PBE+D3(BJ) gives Mo4S5Se3 (space group P3m1) (-1% biaxial strain in the (0001) plane) a hole mass (harmonic mean over directions) of 1.067 m_e, an energy relative to the unstrained cell of 2.992 meV/atom and a mean in-plane stress, positive in tension of -2.683 GPa.
PBEsol predicts that cadmium sulfide (CdS) (space group P6_3mc, #186) has a hole mass (harmonic mean over directions) of 0.287 m_e. Experimentally, CdS (phase not stated) has a hole mass of 0.8 m_e (weighted average).
r2SCAN gives BeY3PS4 (space group P-43m) (-4.5% biaxial strain in the (001) plane, other dimensions held) a theoretical smallest direct gap of 1.807 eV.
r2SCAN gives Ag2CO3 (space group P6_3/mmc, #194) a volume of 13.5 Å³/atom. As measured, Ag2CO3 (P21/m) has a volume of 12.57 Å³/atom (diffraction).
MACE-MPA-0 (machine-learned potential) predicts that nickel oxide (NiO2) (space group Fd-3m, #227) (under biaxial strain of -2% in the (001) plane) has a volume of 10.3 Å³/atom.
PBE predicts that PbZnCdGeO6 (space group R3, #146) (remark: doubtful: it includes the strain energy of another functional's geometry) has an energy of formation of -1.17 eV/atom.
MACE-MPA-0 (machine-learned potential) predicts that the Nb-Sn compound NbSn2 (space group Fddd, #70) has an energy of formation of -0.15 eV/atom.
LDA predicts that Ge4S2SeTe (space group Pm, #6) ((001)-plane biaxial strain: +3%, cell clamped out of plane) has a mean electron mass of 0.23 m_e.